* LuGaCO (#166): PBEsol incompressibility 165 GPa
* In5Al (#12): HSE06 (remark: doubtful: it relaxed to a cell whose proportions differ from the given one's by over 8%) atomic volume 25.1 Å³ per atom
* ScNbS4 (#12): r²SCAN density ρ 2.986 g/cc, mean distance to the closest neighbouring atom 2.370 Å, cell parameter a 15.32 Å, unit-cell parameter b 4.960 Å, c-axis length 8.169 Å, β angle of the conventional unit cell 107.5 deg
* CdZnTe2 (I-42d): PET-MAD-S 1.6 (machine-learned potential) atomic volume 31.7 Å³ per atom
* Ti3Zn (P63/mmc): LDA electronic density of states near the Fermi level (within about 0.2 eV) 1.468 states/eV per atom
* Ta3Pb (#123): WC electronic density of states near the Fermi level (within about 0.2 eV) 0.572 states/eV per atom, average band velocity magnitude at E_F 3.997 10⁵ m/s
* RbCsIn2Se4 (#187), lattice parameters set to RbCsSc2Se4 values: HSE06 calculated smallest valence-to-conduction band gap at the same k-point 2.271 eV
* CoRuAg (#107): PBEsol elastic stiffness constant C12 97.00 GPa, elastic stiffness constant C13 150.0 GPa, elastic stiffness constant C33 258.6 GPa, elastic stiffness constant C44 98.95 GPa, highest spin magnetic moment among all atomic sites 0.205 μ_B, ν_H 0.298
* WNi3In2 (#123): HSE06 incompressibility 167 GPa
* Pt (Fm-3m): r²SCAN+SOC electronic density of states near the Fermi level (within about 0.2 eV) 1.585 states/eV per atom, average band velocity magnitude at E_F 4.112 10⁵ m/s, direction-averaged Drude plasma frequency 7.570 eV, orientationally averaged ρλ figure of merit 4.351 10⁻¹⁶ Ω m² [observed: plasma energy = 6.6 eV (300 K, infrared Drude fit)]
* Na2PbGeTe4 (#121): PBEsol ΔH_f -0.44 eV per atom
* Ge5SSe3Te (#160): PBEsol (remark: doubtful: it relaxed to a cell whose proportions differ from the given one's by over 8%) lowest q = 0 optical phonon frequency ν_opt (minus sign if imaginary) 43.44 cm^-1
* AlRuAs (#129): MACE-MPA-0 (machine-learned potential) lowest q = 0 optical phonon frequency ν_opt (minus sign if imaginary) 87.23 cm^-1
* Al7P4Sb2As (#1): r²SCAN static k value 10.5
* PdAg3 (#194): HSE06 calculated band gap 0.00 eV
* Ru2AuAl3 (#65): r²SCAN+SOC atomic volume 13.9 Å³ per atom
* zirconium trisulfide (ZrS3) (#11), uniaxial strain ε = -1.5% along [010]: r²SCAN-L calculated band gap 1.21 eV [observed: unstrained ZrS3 (ZrSe3 type, P21/m): optical gap = 2.08 eV (single crystal, indirect exciton gap, E perpendicular to b, optical absorption)]
* AgSn2Sb (#160): HSE06 calculated band gap 0.00 eV
* Ca4TaNbN6 (#5): PBEsol hole effective mass (harmonic mean over directions) 0.541 m_e, shear modulus (VRH average) 53.11 GPa, Young's modulus (Voigt–Reuss–Hill average) 139.7 GPa, ν_H 0.315, v_L (polycrystal) 6.429 km s⁻¹
* YPb2SbO6 (#12), [001], [010] shear strain component = +1.5%: PBEsol lowest q = 0 optical phonon frequency ν_opt (minus sign if imaginary) -31.11 cm^-1
* SrSbPO6 (#149): LAK effective mass of electrons 0.45 m_e
* BeAl2Te3Se (#1), uniaxial strain ε = -3% along [100]: PBEsol (remark: without LO-TO splitting) highest optical phonon frequency at Γ 479 cm^-1
* YMn2Ga2C (#123), uniaxial strain ε = -2% along [100]: HISS atomic volume 15.5 Å³ per atom
* Sr5CaAg4Hg2 (#12): PET-OMat-S (machine-learned potential) ΔH_f -0.35 eV per atom
* MgYInCu (#216): PBEsol Debye temperature (elastic) 265.2 K
* Ba2MnTeO6 (Fm-3m), -0.75% biaxial strain in the (001) plane: r²SCAN+rVV10 (remark: not the ground state) highest spin magnetic moment among all atomic sites 4.354 μ_B [observed: unstrained Ba2MnTeO6 (Fm-3m): ordered moment = 4.34 μB (for Mn, 2.1 K, neutron powder diffraction)]
* MgIn2SnO6 (#146), uniaxial strain ε = +1% along [1-100]: PET-OMAD-S+D3(BJ) (machine-learned potential) energy relative to the unstrained structure 0.724 meV per atom, uniaxial tensile stress (negative in compression) 1.985 GPa
* AlNO4 (I-4): r²SCAN calculated band gap 6.67 eV
* A15 Mo3Ge: LDA electronic density of states near the Fermi level (within about 0.4 eV) 0.516 states/eV per atom
* Pd7PtB4 (Cm): MACE-MPA-0 (machine-learned potential) atomic volume 13.1 Å³ per atom
* InAg4Sn (#12): PET-OMat-S (machine-learned potential) shear modulus (VRH average) 16.52 GPa, Young's modulus (Voigt–Reuss–Hill average) 45.91 GPa, ν_H 0.390, v_L (polycrystal) 3.159 km s⁻¹, transverse sound velocity v_t of the polycrystalline aggregate 1.342 km s⁻¹, Debye temperature (elastic) 166.2 K
* Ba2N2Cl (#15): r²SCAN lowest q = 0 optical phonon frequency ν_opt (minus sign if imaginary) 60.72 cm^-1